First-principles data

Ti2SnC MAX phase (P63/mmc) by PBE0 -> cell parameter a 3.136 Å, lattice parameter c 13.760 Å; vs expt.: a = 3.164, c = 13.69 Å (211 MAX phase, hexagonal, powder, 300 K, synchrotron XRD)
half-Heusler HfPtSn by r2SCAN meta-GGA -> cell parameter a 6.344 Å; vs expt.: a = 6.31 Å (diffraction)
β-CdP2 (P43212) by r²SCANh -> cell parameter a 5.309 Å, lattice parameter c 19.816 Å; vs expt.: a = 5.29, c = 19.74 Å (tetragonal, ZnP2 type)
Tl3TaS4 (#217) by r²SCAN+D3 -> cell parameter a 7.672 Å; vs expt.: a = 7.67 Å (diffraction)
La10OSe14 (#142) by r²SCAN0 -> cell parameter a 15.972 Å, lattice parameter c 21.119 Å; vs expt.: a = 15.888, c = 21.014 Å (153 K, diffraction)
MgCu2-type GdAl2 by r2SCAN meta-GGA -> cell parameter a 7.889 Å; vs expt.: a = 7.9 Å (powder)
galaxite (manganese aluminate) by HSEsol -> cell parameter a 8.138 Å; vs expt.: a = 8.242 Å (partly inverse spinel, inversion parameter 0.15)
Tl3CuNb2Se12 (#14) by HSE06+D3 (remark: D3 may have made this false) -> cell parameter a 9.576 Å, cell length b 13.178 Å, lattice parameter c 16.858 Å, unit cell parameter beta 118.20 degrees
Cr5Ge3 (I4/mcm) by optB88-vdW -> cell parameter a 9.352 Å, lattice parameter c 4.737 Å; vs expt.: a = 9.427, c = 4.786 Å (D8m)
Th3Si2 (#127) by r²SCANh -> cell parameter a 7.881 Å, lattice parameter c 4.145 Å; vs expt.: a = 7.841, c = 4.166 Å (tetragonal)
CdCl2-type nickel iodide (#166) by r²SCAN+U+rVV10 -> cell parameter a 3.948 Å, lattice parameter c 19.915 Å; vs expt.: a = 3.9 Å (rhombohedral layered, hexagonal setting, XRD)
strontium hafnate (#62) by PBE+D3 -> cell parameter a 5.811 Å, cell length b 8.175 Å, lattice parameter c 5.771 Å; vs expt.: a = 4.069 Å (perovskite, pseudocubic one-formula cell, on the paper's own axes)
α-tungsten monoboride by r²SCAN+rVV10 -> cell parameter a 3.124 Å, lattice parameter c 16.860 Å; vs expt.: a = 3.115, c = 16.92 Å (α-MoB type, tetragonal)
LaIr3 (#166) by r2SCAN meta-GGA -> cell parameter a 5.391 Å, lattice parameter c 26.597 Å; vs expt.: a = 5.32, c = 26.34 Å (rhombohedral PuNi3 type, hexagonal setting, diffraction)
EuCdGeS4 (#40) by r2SCAN meta-GGA -> cell parameter a 10.213 Å, cell length b 10.138 Å, lattice parameter c 6.480 Å
TaMn2 (P63/mmc) by r²SCAN+D4 -> cell parameter a 4.955 Å, lattice parameter c 7.969 Å; vs expt.: a = 4.87, c = 7.96 Å (C14)